PW91 gives wurtzite cadmium selenide (+0.8% (0001) biaxial strain) (remark: without LO-TO splitting) a highest-frequency Γ mode without LO–TO splitting of 182 cm-1.
GGA-PBEsol gives ordered In0.5Al0.5N (P3m1, trigonal) (under 3 GPa pressure) (remark: without LO-TO splitting) a highest-frequency Γ mode without LO–TO splitting of 725 cm-1.
MACE-MPA-0 (machine-learned potential) predicts that KScHf2O6 (Amm2) (remark: without LO-TO splitting) has a highest-frequency Γ mode without LO–TO splitting of 782 cm-1.
SevenNet-l3i5+D3(BJ) (machine-learned potential) predicts that ordered AlSe0.75S0.25 (P3m1, trigonal) (remark: without LO-TO splitting) has a highest-frequency Γ mode without LO–TO splitting of 535 cm-1.
GGA-PBE predicts that TaWMo2P4 (Pmm2, orthorhombic) (remark: without LO-TO splitting) has a highest-frequency Γ mode without LO–TO splitting of 430 cm-1.
PBE+D3(BJ) predicts that 1T-tin diselenide (-3% (0001) biaxial strain) (remark: without LO-TO splitting) has a highest-frequency Γ mode without LO–TO splitting of 257 cm-1.
When SnO2 (rutile, P42/mnm) is measured, the highest zone-centre phonon is 776 cm⁻¹ (single crystal, B2g, Raman). GGA-PBE predicts that fluorite-type SnO2 (Fm-3m) (remark: without LO-TO splitting) has a highest-frequency Γ mode without LO–TO splitting of 493 cm-1.
GGA-PBE gives Ti (P6/mmm) (+3% biaxial strain in the (10-10) plane) (remark: without LO-TO splitting) a highest-frequency Γ mode without LO–TO splitting of 205 cm-1.
GGA-PBEsol predicts that GaAl2 (I4/mmm, tetragonal) (under 7.5 GPa pressure) (remark: without LO-TO splitting) has a highest-frequency Γ mode without LO–TO splitting of 325 cm-1.
GGA-PBEsol predicts that Sc3Ga5BAl3N12 (P31m) (remark: without LO-TO splitting) has a highest-frequency Γ mode without LO–TO splitting of 788 cm-1.
GGA-PBEsol gives ordered Ga0.75Al0.25As (Amm2, orthorhombic) (applied [100]–[010] shear of +2.25%) (remark: without LO-TO splitting) a highest-frequency Γ mode without LO–TO splitting of 361 cm-1.
GGA-PBEsol predicts that ordered Hg0.5Zn0.5Se (P3m1, trigonal) (remark: without LO-TO splitting) has a highest-frequency Γ mode without LO–TO splitting of 209 cm-1.
GGA-PBEsol predicts that tantalum pentoxide (Ta2O5) (Pmmn, orthorhombic) (+2.25% (001) biaxial strain) (remark: without LO-TO splitting) has a highest-frequency Γ mode without LO–TO splitting of 901 cm-1.
GGA-PBEsol predicts that osmium diselenide (OsSe2) (Pnnm, orthorhombic) (remark: without LO-TO splitting) has a highest-frequency Γ mode without LO–TO splitting of 309 cm-1.
PET-OMat-S (machine-learned potential) gives Al3In (I4/mmm) (-1% biaxial strain in the (001) plane) (remark: without LO-TO splitting) a highest-frequency Γ mode without LO–TO splitting of 233 cm-1.
GGA-PBEsol gives ordered In0.2Al0.8N (R-3m, rhombohedral) (-2.25% (0001) biaxial strain) (remark: without LO-TO splitting) a highest-frequency Γ mode without LO–TO splitting of 823 cm-1.
PBE+D3(BJ) predicts that I-gold(I) bromide (remark: without LO-TO splitting) has a highest-frequency Γ mode without LO–TO splitting of 236 cm-1.
SevenNet-0 (machine-learned potential) predicts that LaYAl2O6 (P-3m1, trigonal) (remark: without LO-TO splitting) has a highest-frequency Γ mode without LO–TO splitting of 857 cm-1.
Measurements on BN (hexagonal, AA' stacking, P63/mmc) find a highest zone-centre phonon of 1366 cm⁻¹ (Raman spectroscopy). PET-OMAD-S+D3(BJ) (machine-learned potential) gives w-boron nitride (P63mc, hexagonal) (remark: without LO-TO splitting) a highest-frequency Γ mode without LO–TO splitting of 1139 cm-1.
GGA-PBEsol predicts that ordered Ga0.75Al0.25N (P-43m, cubic) ((001) biaxial strain, ε∥ = +2%, ε⊥ = 0) (remark: without LO-TO splitting) has a highest-frequency Γ mode without LO–TO splitting of 661 cm-1.
Measurements on unstrained NbC (Fm-3m) find a zone-centre TO phonon of 17 THz (zone-centre optical mode, TO and LO not distinguished). SevenNet-0 (machine-learned potential) predicts that rocksalt niobium carbide ((001) biaxial strain, ε∥ = +1.6%, ε⊥ = 0) (remark: without LO-TO splitting) has a highest-frequency Γ mode without LO–TO splitting of 389 cm-1.
As measured, Si0.5Ge0.5 (diamond-type random alloy, Fd-3m) has a highest zone-centre phonon of 490 cm⁻¹ (film, 300 K, Raman scattering). GFN1-xTB (tight binding) predicts that ordered Si0.5Ge0.5 (P-6m2, hexagonal) (uniaxially strained by +2% along [11-20], zero transverse strain) (remark: without LO-TO splitting) has a highest-frequency Γ mode without LO–TO splitting of 368 cm-1.
PET-OMat-S (machine-learned potential) gives La5Pb3Br (P63/mcm, hexagonal) (with the lattice vectors of La5Pb3Cl) (remark: without LO-TO splitting) a highest-frequency Γ mode without LO–TO splitting of 163 cm-1.
GGA-PBEsol gives pyrochlore La2Ti2O7 (Fd-3m) (remark: without LO-TO splitting) a highest-frequency Γ mode without LO–TO splitting of 710 cm-1.